We ran PBE0@PBE on SSeTeZn3 (space group P3m1, no. 156) and found that its computed minimum direct band gap is 2.050 eV.
We ran r2SCAN+D3(BJ) on MgO4Sn3 (space group Pmm2, no. 25) and found that its lattice parameter along the a axis is 3.780 Å, its b-axis lattice constant is 7.609 Å, its unit-cell parameter c is 4.753 Å, its crystallographic density Dx is 5.397 g/cm^3, its average nearest-neighbor distance is 2.094 Å and its mean layer spacing is 4.753 Å.
When a neutral H interstitial in W2B (space group I4/mcm) (under -2% of biaxial strain in the (001) plane, 24-atom cell, B-rich) is calculated with DFT-r2SCAN, the E_f is 0.91 eV.
We ran MS2 on the (11-20) surface of LiGaSe2 (space group R3m) (4.1 Å film) and found that its ionization potential (IP) is 6.52 eV.
We ran DFT-PBEsol on a neutral Co antisite on the Nb site in AlCo2Nb (space group P4/mmm, no. 123) (32-atom simulation cell) and found that its average nearest-neighbor outward relaxation at the defect site is -0.093 Å and its displacement d_max of the most displaced host atom is 0.192 Å.
We ran rev-vdW-DF2 on a neutral Te interstitial in Hf2SSe2Te (space group P3m1) (24-atom cell) (remark: doubtful) and found that its D(E) averaged from about 0.4 eV below to about 0.4 eV above EF is 0.136 states/eV per atom.
When a neutral Nb antisite on the Mo site (next to 3 S and 3 Se) in Mo3NbS4Se4 (space group Pm, no. 6) (24-atom simulation cell) is calculated with optB88-vdW, the D(E) averaged from about 0.4 eV below to about 0.4 eV above EF is 0.356 states/eV per atom.
When the (010) facet of NiGe (nickel monogermanide) (space group Pmmn, no. 59) (8.4 Å thin film) is calculated with PET-OMat-S (machine-learned potential), the surface energy is 1.12 J/m^2.
We ran r2SCAN+D3(BJ) on ordered MoSe1.25S0.75 (space group Cm, no. 8) and found that its computed minimum direct band gap is 1.580 eV.
We ran DFT-PBE on a (111) film of Co (cobalt metal) (~14 Å thick, outermost Co replaced by Pt) and found that its total magnetic moment per atom is 1.27 μB/atom.
Measurements on SSeSn (alloy, P-3m1) find a band gap of 1.59 eV (nanostructure, diffuse reflectance). When a sheet of SSeSn (space group P3m1, no. 156) (3-layer) is calculated with PBE+D3(BJ), the computed Eg is 0.80 eV.
We ran DFT-PBEsol on the (110) surface of Fe3Sn (space group Fm-3m) (6.3 Å film) and found that its WF is 4.60 eV.
We ran PBE0 on the (010) surface of ZrTi3O8 (space group Cmmm) (10.0 Å film) and found that its computed Eg is 3.76 eV.
When a neutral Rh-site vacancy (site 2 of 2) in IrO8Rh3 (space group C2/m, no. 12) (pure-element reservoirs, 24-atom supercell) is calculated with optB88-vdW (remark: doubtful: it includes the strain energy of another functional's geometry), the E_f is 5.03 eV.
In experiments on SrHfO3 (cubic perovskite, Pm-3m), the band gap is 6.1 eV. When tetragonal strontium hafnium oxide (space group I4/mcm, no. 140) is calculated with DFT-r2SCAN, the computed width of the largest electronic gap close to EF is 4.700 eV and the computed highest occupied to lowest unoccupied eigenvalue gap is 4.700 eV.
We ran DFT-PBEsol on a substitutional Bi impurity at the Sn site (next to 11 Ag and 1 Cu) in Ag5CuSn2 (space group P21/m, no. 11) (12.5% Bi substitution) and found that its lattice parameter along the a axis is 5.924 Å, its b-axis lattice constant is 4.688 Å, its unit-cell parameter c is 10.19 Å, its average distance from the impurity site to the 12 nearest atoms is 2.997 Å and its relative change in volume per atom is 1.194 %.
When Al3As3In2P2 (space group R3m, no. 160) is calculated with PET-OMat-S (machine-learned potential), the minimum optical phonon frequency ω_min at the Γ point (imaginary modes negative) is 37.64 cm-1.
We ran DFT-PBEsol on a substitutional Sn impurity at the Ga site in CaGa (space group Cmcm, no. 63) (25% Sn substitution) and found that its D(E) averaged from about 0.4 eV below to about 0.4 eV above EF is 0.558 states/eV per atom.
We ran DFT-PBE on C40 niobium disilicide(0001) surface (4.4 Å thin film) and found that its surface energy is 2.11 J/m^2.
When a sheet of GeSb2Se4 (space group R3m, no. 160) (1-layer-thick film) is calculated with DFT (LDA), the E_f is -0.21 eV atom⁻¹.
When a neutral O-site vacancy (site 2 of 4) in Ge2HfO8Sn (space group Cmm2, no. 35) (24-atom simulation cell) is calculated with GLLB-SC, the computed width of the largest electronic gap close to EF is 2.143 eV and the computed highest occupied to lowest unoccupied eigenvalue gap is 2.143 eV.
When Hg2MgTe4Zn (space group I-4, no. 82) is calculated with DFT-PBE (remark: doubtful: it includes the strain energy of another functional's geometry), the E_f is -0.39 eV atom⁻¹.
We ran PBE0@PBE on ordered AlP0.25As0.75(010) surface (space group Cm, no. 8) (4.0 Å thin film) and found that its computed minimum direct band gap is 3.665 eV.
When AsBiF10 (space group P4/m, no. 83) is calculated with PBE+D3, the atomic volume is 15.2 Å^3/atom.